With GGA-PBE, we obtain for W2TaN3 (P-6m2) a lattice constant a of 2.903 Å and a c-axis lattice parameter of 8.684 Å. Calculations on GaInN2 (Cm) with r2SCAN meta-GGA yield a lattice constant a of 12.38 Å, a b of 3.352 Å and a c-axis lattice parameter of 8.018 Å. Calculations on In2Ga2Se3Te (P3m1) with PBE+D3(BJ) yield a lattice constant a of 3.966 Å and a c-axis lattice parameter of 16.61 Å. Calculations on WS3 (P4/ncc) with GGA-PBE yield a lattice constant a of 5.849 Å and a c-axis lattice parameter of 12.98 Å. Calculations on a Cd-for-Zn substitution in ZnSn2O3 (P2_1/m) (1 in 4) with PBE+D3(BJ) yield a lattice constant a of 6.083 Å, a b of 3.990 Å, a c-axis lattice parameter of 8.446 Å, a mean dopant–neighbour distance over the 4 closest atoms of 2.326 Å and a ΔV_atom/V_atom of -1.813 %. Calculations on In3GaSb4 (Cm) with GGA-PBE yield a lattice constant a of 15.32 Å, a b of 4.628 Å, a c-axis lattice parameter of 7.992 Å, a density ρ of 5.367 g/cm^3, an average nearest-neighbor distance ⟨dNN⟩ of 2.785 Å and a conventional unit-cell parameter β of 100.1 degrees. Calculations on Cd6Te5Se (P31m) with GGA-PBE yield a lattice constant a of 8.011 Å, a c-axis lattice parameter of 7.585 Å, a density ρ of 5.482 g/cm^3, an average nearest-neighbor distance ⟨dNN⟩ of 2.793 Å and a Cd–neighbour distance averaged over the 4 closest atoms of 2.838 Å. With GGA-PBE, we obtain for an Ag-for-Mg substitution in CdMg2As2 (P-4m2) (12.5% Ag) a lattice constant a of 3.919 Å, a c-axis lattice parameter of 7.180 Å, a mean dopant–neighbour distance over the 11 closest atoms of 3.104 Å and a ΔV_atom/V_atom of -0.294 %. With GGA-PBEsol, we obtain for a (010) film of NiSi (about 8 Å thick) a lattice constant a of 2.964 Å, a b of 4.677 Å, an average nearest-neighbor distance ⟨dNN⟩ of 2.304 Å and an out-of-plane distance between the outermost atoms of 6.492 Å. With r2SCAN+D3(BJ), we obtain for S substituting for Cl in ZrCl3 (P63/mcm) (1 in 18) a lattice constant a of 6.332 Å, a c-axis lattice parameter of 6.052 Å, a mean dopant–neighbour distance over the 2 closest atoms of 2.428 Å and a ΔV_atom/V_atom of 0.413 %. Calculations on NbWS2Se2 (P3m1) with PBE+D3(BJ) yield a lattice constant a of 3.285 Å and a c-axis lattice parameter of 12.34 Å. Calculations on a F-for-N substitution (next to 6 Zr) in Zr2HfN3 (P-3m1) (16.7% F) with DFT-LDA yield a lattice constant a of 3.163 Å, a c-axis lattice parameter of 8.205 Å, a mean dopant–neighbour distance over the 6 closest atoms of 2.505 Å and a ΔV_atom/V_atom of 3.371 %. Calculations on a P-for-Se substitution in GeSSe (P3m1) (1 in 9) with PBE+D3(BJ) yield a lattice constant a of 3.465 Å, a c-axis lattice parameter of 5.932 Å, a mean dopant–neighbour distance over the 3 closest atoms of 2.449 Å and a ΔV_atom/V_atom of -0.810 %. Calculations on VTiC2 (R-3m) with r2SCAN meta-GGA yield a lattice constant a of 2.992 Å and a c-axis lattice parameter of 14.70 Å. With r2SCAN meta-GGA, we obtain for a Sr-for-Ba substitution in Sn5Ba (P6/mmm) (16.7% Sr) a lattice constant a of 5.415 Å, a c-axis lattice parameter of 7.107 Å, a mean dopant–neighbour distance over the 14 closest atoms of 3.690 Å and a ΔV_atom/V_atom of -0.990 %. With r2SCAN meta-GGA, we obtain for Li2VMoO4 (P-1) a lattice constant a of 2.778 Å, a b of 4.805 Å, a c-axis lattice parameter of 5.405 Å, a density ρ of 5.412 g/cm^3, an average nearest-neighbor distance ⟨dNN⟩ of 2.030 Å and a Mo–neighbour distance averaged over the 6 closest atoms of 2.091 Å. Measurements on unstrained Ni2ThGe2 (ThCr2Si2 type, I4/mmm) find a = 4.161, c = 9.677 Å. Calculations on Ni2ThGe2 (I4/mmm) (under +0.75% of biaxial strain in the (001) plane (on the ordered crystal's own axes)) with GGA-PBEsol yield a lattice constant a of 4.165 Å and a c-axis lattice parameter of 9.531 Å. With GGA-PBEsol, we obtain for a Ni-for-Mn substitution in MnTe (P6_3/mmc) (1 in 18) a lattice constant a of 3.999 Å, a c-axis lattice parameter of 6.152 Å, a mean dopant–neighbour distance over the 8 closest atoms of 2.769 Å and a ΔV_atom/V_atom of -1.631 %. Calculations on Cd2SSe (P3m1) with GGA-PBE yield a lattice constant a of 4.291 Å, a c-axis lattice parameter of 7.007 Å, a density ρ of 4.992 g/cm^3, an average nearest-neighbor distance ⟨dNN⟩ of 2.600 Å and a Se–neighbour distance averaged over the 4 closest atoms of 2.666 Å. Calculations on a Zr-for-Sc substitution (site 2 of 2) in AlScO3 (R3) (1 in 8) with GGA-PBEsol yield a lattice constant a of 5.166 Å. With GGA-PBEsol, we obtain for a B-for-Si substitution in BeSiP2 (R3m) (14.3% B) a lattice constant a of 3.558 Å, a c-axis lattice parameter of 17.54 Å, a mean dopant–neighbour distance over the 4 closest atoms of 2.024 Å and a ΔV_atom/V_atom of -3.100 %. With DFT-LDA, we obtain for a Cd-for-Ga substitution (site 3 of 6) in a sheet of Ga6SeS5 (1 in 18) a lattice constant a of 3.623 Å, a b of 18.81 Å, an out-of-plane distance between the outermost atoms of 4.774 Å, a mean dopant–neighbour distance over the 4 closest atoms of 2.483 Å and a per-atom area change ΔA/A0 of 1.804 %. Calculations on a B-for-Si substitution (site 4 of 5) in SnSi5Ge6 (Pm) (1 in 10) with r2SCAN meta-GGA yield a lattice constant a of 6.858 Å, a b of 3.897 Å, a c-axis lattice parameter of 9.716 Å, a mean dopant–neighbour distance over the 4 closest atoms of 2.164 Å and a ΔV_atom/V_atom of -3.424 %. Experiment gives HfO2 (Pbca) a = 5.06, b = 10.017, c = 5.228 Å (diffraction, on the paper's own axes). With r2SCAN meta-GGA, we obtain for HfO2 (Pbca) a lattice constant a of 5.162 Å, a b of 5.293 Å and a c-axis lattice parameter of 10.14 Å. With GGA-PBEsol, we obtain for O substituting for N (site 3 of 8) in GeSi5N8 (Pm) (1 in 16) a lattice constant a of 7.806 Å, a b of 2.932 Å, a c-axis lattice parameter of 7.753 Å, a mean dopant–neighbour distance over the 3 closest atoms of 1.867 Å and a ΔV_atom/V_atom of 1.958 %. With GGA-PBEsol, we obtain for ZnCdO2 (P-4m2) (under -2.4% of biaxial strain in the (001) plane (on the ordered crystal's own axes)) a lattice constant a of 3.285 Å and a c-axis lattice parameter of 5.083 Å. With GGA-PBEsol, we obtain for Mn2MoSi (Fm-3m) a lattice constant a of 5.735 Å. In the lab, In2HgSe4 (defect chalcopyrite, I-4) shows a density of 6.3 g/cm³. With GGA-PBEsol, we obtain for In2HgSe4 (C2) a lattice constant a of 8.278 Å, a b of 11.54 Å, a c-axis lattice parameter of 5.855 Å, a density ρ of 6.261 g/cm^3, an average nearest-neighbor distance ⟨dNN⟩ of 2.615 Å and an In–neighbour distance averaged over the 4 closest atoms of 2.609 Å. In experiments on CaTe (Fm-3m), a = 6.34 Å (rock-salt, 298 K). Calculations on rock salt CaTe (Fm-3m) with GGA-PBE yield a lattice constant a of 6.399 Å. Calculations on PdPtGeSi (Pmc2_1) with GGA-PBE yield a lattice constant a of 3.625 Å, a b of 6.172 Å, a c-axis lattice parameter of 5.729 Å, a density ρ of 10.42 g/cm^3, an average nearest-neighbor distance ⟨dNN⟩ of 2.461 Å and a minimum atomic pair distance r_min of 2.411 Å. In the lab, TlNaO2 (R-3m) shows a = 3.35, c = 16.5 Å (powder, diffraction). With r2SCAN meta-GGA, we obtain for TlNaO2 (R-3m) a lattice constant a of 3.370 Å and a c-axis lattice parameter of 16.38 Å. In the lab, AlF3 (trigonal, R-3c) shows a density of 3.1 g/cm³. With GGA-PBEsol, we obtain for AlF3 (R-3m) a lattice constant a of 5.104 Å, a c-axis lattice parameter of 6.248 Å, a density ρ of 2.968 g/cm^3, an average nearest-neighbor distance ⟨dNN⟩ of 1.804 Å and an Al–neighbour distance averaged over the 6 closest atoms of 1.804 Å.